First-principles data

Hf2TiTe6 (C2/m) by HSE06+D3(BJ) → theoretical energy gap 0.00 eV
ordered In0.6Al0.4P (R3m, rhombohedral), -2% biaxial strain in the (11-20) plane by GW (G0W0@PBEsol) → theoretical minimum direct band gap 1.880 eV; vs observed: In0.6Al0.4P (alloy, P63mc): band gap = 2.23 eV (nanostructure, 300 K, photoluminescence)